Computed values

Formula  Symmetry  Case  lab value  Theory  Remark  Result
Ta2NbN3  #174  biaxially strained by +1.5% in the (0001) plane  -  LAK  -  density of states within about 0.2 eV of the Fermi level 0.090 states/eV per atom
FePd4Pt4  #12  at the lattice parameters of FePd4Ni4  -  PBEsol  -  mean distance to the nearest neighbour 2.548 Å; mean distance from the Pt site to its 12 nearest neighbours 2.617 Å
ScHfTi2N4  #10  -  -  r2SCAN  -  volume 10.5 Å³ per atom
V4W  #87  -  -  HSE06  -  volume 13.6 Å³ per atom
cubic perovskite PbMoO3  -  -  -  HSE06  doubtful: it includes the strain energy of another functional's geometry  formation energy -1.46 eV per atom
TiMnCrO6  #149  -  -  SCAN+rVV10  not the ground state  magnetic moment 0.56 μB per atom
CH4N2Se  P-421m  -  -  rVV10  doubtful  hole mass (harmonic mean over directions) 1.987 m_e
AuIn2SnBi  P3m1  -  -  PBEsol  -  volume 26.7 Å³ per atom
double perovskite Ba2LuRuO6  -  -  ordered moment 2.06 μB (for Ru, by neutron diffraction)  r2SCAN  -  largest spin moment on one atom 2.037 μB
NbPt  P2/m  +3.38% shear strain between [001] and [010]  unstrained NbPt (phase not stated): band gap 0 eV (a metal, no gap)  PBEsol  -  theoretical band gap 0.00 eV
HgTa2O6  #136  biaxially strained by -3% in the (001) plane  -  TM  -  energy relative to the unstrained cell 16.96 meV/atom; mean in-plane stress, positive in tension -6.800 GPa
V2MoSe6  #1  P1 configuration  -  BEEF-vdW  doubtful: it includes the strain energy of another functional's geometry  formation energy -0.59 eV per atom
HfW4Si3C8  #156  biaxially strained by -1.5% in the (0001) plane  -  HSE06  -  density of states within about 0.4 eV of the Fermi level 0.290 states/eV per atom
Rh2Ni12CuAg  #65  -  -  PBEsol  -  density of states within about 0.4 eV of the Fermi level 1.485 states/eV per atom; spin polarisation near the Fermi level -48.64 %; largest spin moment on one atom 0.663 μB
AuCuS  Cmcm  -  -  r2SCAN  -  volume 18.5 Å³ per atom
CuHgScTe3  #8  -  -  TASK  -  theoretical smallest direct gap 1.150 eV
Ti2NbMo5  #131  -  -  PBEsol  -  volume 15.4 Å³ per atom
Cu7Tl  #225  -  -  LDA  -  volume 12.4 Å³ per atom
V2Hf2O7  C2/m  -  -  r2SCAN  -  volume 13.2 Å³ per atom
Rb4K8SbAsBi2  Imm2  -  -  PBEsol  -  lattice constant a 6.203 Å; lattice constant b 21.21 Å; lattice constant c 10.73 Å; density 2.985 g/cm³; mean distance to the nearest neighbour 3.492 Å; shortest distance from As to its first shell of neighbours 3.336 Å
Ge4STe3  #160  biaxially strained by +0.5% in the (0001) plane  -  rSCAN  -  theoretical smallest direct gap 0.278 eV
CsKZn2As2  #164  -  -  PBEsol  -  volume 27.8 Å³ per atom
Hf3MoC4  #139  -  -  r2SCAN+SOC  -  density of states within about 0.2 eV of the Fermi level 0.331 states/eV per atom
antiperovskite Lu3AlC  #221  -  -  PBEsol  -  lowest optical phonon at the zone centre (negative if imaginary) 79.22 cm⁻¹